Simulation summary

Ag6V2F9 in C2/c | r2SCAN+U | cell volume per atom: 14.0 Å³ per atom
TiCd in P4/nmm | r²SCAN | heat of formation: -0.07 eV/atom
Cs2LiOsO6 in Fmm2 | r²SCAN | net spin moment: 0.00 μB per atom
LiSrNpN3 in Cmcm | r²SCAN | theoretical E_gap: 1.31 eV
GaSbO4 in P21/c | r²SCAN | heat of formation: -1.79 eV/atom
Ac4Cu3IrO12 in P2/m | r²SCAN | ρ_calc: 9.67 g/cm³ | energy above the lowest-energy combination of other phases: 5 meV/atom | E_coh per atom: 5.63 eV/atom | DOS(E_F): 0.26 per eV per atom
K2NaCrF6 in Fm-3m | r2SCAN+U | cell volume per atom: 14.0 Å³ per atom [lab value: volume 14.17 Å³/atom (293 K, diffraction)]
ScMn6Ga4Sn2 in P6/mmm | r²SCAN | heat of formation: -0.23 eV/atom